First-principles data

crystal & symmetry & system & theory & cell volume per atom [Å³ per atom] & experiment \\
\hline
Cu2ZnSnS4 & I-4, tetragonal & +3% biaxial strain parallel to (001) & r2SCAN meta-GGA & 20 & unstrained Cu2ZnSnS4 (I-4): volume 20.02 Å³/atom (293 K, diffraction) \\